Simulation summary

[r2SCAN] HfRh (Pm-3m), (110) surface: surface energy per unit area = 1.56 J/m2
[r²SCAN with independent particles and HSE06's gap, at long wavelengths] rhombohedral ScAl2CON (R-3m): IPA birefringence Δn(0) in the static limit = 0.009, independent-particle refractive index in the long-wavelength limit = 2.45
[r²SCAN+rVV10] orthorhombic ordered Mg0.4Cd0.6Se (Cmc21): calculated density = 4.73 g/cm³, energy relative to competing phases = 9 meV per atom, cohesion energy = 3.13 eV per atom
[r2SCAN] orthorhombic SrPdHg4 (Cmcm): calculated density = 11.19 g/cm³, energy relative to competing phases = 6 meV per atom, cohesion energy = 1.68 eV per atom, electronic density of states at the Fermi level N(EF) = 0.35 per eV per atom
[r2SCAN] ilmenite nickel titanate: E_form = -2.48 eV per atom; vs measured: formation enthalpy = -1202 kJ/mol (298 K, Kubaschewski's thermochemical tables)
[r²SCAN+rVV10] orthorhombic calcium scandate (CaSc2O4) (Pnma): CB to CB+1 separation ΔE at the CBM k-point = 0.52 eV, minimum VB1–VB2 splitting over states near the VBM = 0.00 eV, minimum eigenvalue of the hole effective-mass tensor = 1.42 m_0, hole effective mass in the heaviest direction = 4.68 m_0, abs(Ev↑ − Ev↓) = 0.00 eV, splitting between the top two valence bands at the VBM = 0.10 eV
[r2SCAN] cubic Co2FeGa (Fm-3m), (111) facet: surface energy per unit area = 2.56 J/m2
[r²SCAN+rVV10] rocksalt magnesium sulfide (Fm-3m): volume = 17.4 Å³/atom; vs measured: volume = 17.61 Å³/atom (diffraction)
[r2SCAN] Ti3CrAl2 (P-3m1): magnetization M = 0.00 μ_B/atom
[r2SCAN] orthorhombic YMg2In3 (Cmmm): phonon-limited resistivity at 300 K along the most conductive direction (r2SCAN, with any spin-orbit correction) = 11.48 uOhm cm
[r²SCAN+rVV10] tetragonal HfZn2Ga (P4/mmm), (111) facet: E_vac − EF = 4.37 eV
[r²SCAN+rVV10] rhombohedral La3O3Se (R-3): volume = 21.7 Å³/atom